Compound  Symmetry  Case  Theory  Remark  Result  measured
(11-20)-oriented hexagonal YAuZn4 surface  P6/mmm  t_film = 6.6 Å  PBE  -  mean distance to the nearest neighbour 2.727 Å; distance between the film's outermost nuclei 4.670 Å; shortest distance between two atoms 2.605 Å  -
hexagonal InAu2Bi  P-6m2  cadmium-on-indium substitution, substitution level 1/8  r2SCAN  -  lattice constant a 4.445 Å; lattice constant c 5.626 Å; mean distance from the doped site to its 6 nearest neighbours 2.919 Å; change in volume per atom -0.280 %  -
BiCuSeO  P4/nmm  -  HSE06  -  computed band gap 1.3 eV  band gap 0.82 eV (ZrSiCuAs type)
TaMo2Cu2Al6  Cm  neutral Al vacancy (next to 6 Al, 2 Cu, 3 Mo and 1 Ta), 33-atom cell  AM05  -  density of states within about 0.4 eV of the Fermi level 0.509 states/eV per atom  -
cubic AgSn2  Fm-3m  neutral interstitial tin, supercell of 24 atoms, under silver-rich conditions  PET-OMat-S (machine-learned potential)  -  formation energy 0.7 eV  -
trigonal SnGe2  P3m1  neutral missing tin atom (site 2 of 2), 24-atom host supercell  PBE  -  density of states within about 0.4 eV of the Fermi level 0.241 states/eV per atom  -
(010)-oriented monoclinic W2MoGeSi5 surface  Cm  t_film = 6.8 Å  PBEsol  -  surface energy 2.4 J/m2  -
rhombohedral TiTaC2  R-3m  -  rev-vdW-DF2  doubtful: it includes the strain energy of another functional's geometry  formation energy -0.9 eV/atom  -
MnBi2Te4  -  sheet  r2SCAN  -  ionization energy 5.1 eV  -
2H-WTe2  P6_3/mmc  ultrathin sheet, thickness 1 layer  optB86b-vdW  -  formation energy 0.0 eV/atom  -
orthorhombic Co4HfZrSi4  Cmmm  -  PBEsol  -  density of states within about 0.4 eV of the Fermi level 0.562 states/eV per atom  -
(10-10)-oriented hexagonal SiC surface  P6_3/mmc  t_film = 9.9 Å  PBE  -  work function 6.0 eV  SiC (phase not stated): work function 3.5 eV (apparent (Richardson) work function, thermionic emission)
(11-20)-oriented hexagonal ThPd2H2 surface  P6/mmm  t_film = 4.6 Å  PBEsol  -  work function 4.5 eV  -
(11-20)-oriented rhombohedral TaNbC2 surface  R-3m  t_film = 6.3 Å  PBEsol  -  density of states within about 0.2 eV of the Fermi level 0.442 states/eV per atom  -
Mo2SSe3  P3m1  As substituting for S, 1 in 4  PBE+D3(BJ)  -  substitution energy 1.7 eV  -
hexagonal Ru2B3  P6_3/mmc  -  r2SCAN+D3(BJ)-ATM  -  formation energy -0.4 eV/atom  -
rhombohedral PbSnSeTe  R3m  -  PBEsol  -  volume 30 Å³/atom  -
vacancy-ordered double perovskite Cs2SnCl6  -  -  LDA  -  formation energy -2.0 eV/atom  -
VWSi4  C2/m  -  MACE-MPA-0 (machine-learned potential)  -  shear modulus (Hill average) 151.1 GPa; Young's modulus (Hill average) 374.5 GPa  -
(010)-oriented monoclinic GeSi2N4 surface  P2_1/m  t_film = 5.9 Å  rev-vdW-DF2  doubtful: it includes the strain energy of another functional's geometry  surface energy 2.6 J/m2  -
monoclinic Cs2SiSe3  C2/m  aluminum-on-silicon substitution, 25% Al doping  PBEsol  doubtful: the moment doesn't fit the electron count, so bands are partly filled on this k-mesh  net spin moment of the cell 0.755 μB; largest spin moment on one atom 0.098 μB  -
monoclinic CdZn6O7  C2/m  neutral missing zinc atom (site 2 of 3), 42-atom host supercell  PBE  -  mean outward shift of the defect site's first shell of neighbours 0.180 Å; largest shift of a host atom 0.244 Å  -
Au2AgSn  Cmcm  (010) surface, 10.2 Å film  r2SCAN  -  work function 4.6 eV  -
trigonal CdZn3O4  P3m1  neutral missing oxygen atom (site 3 of 8), 48-atom host supercell  HSE03  -  computed widest gap near the Fermi level 0.846 eV; computed gap between filled and empty levels 0.846 eV  CdZn3O4 (alloy, P63mc): band gap 2.46 eV (film, near-band-edge luminescence)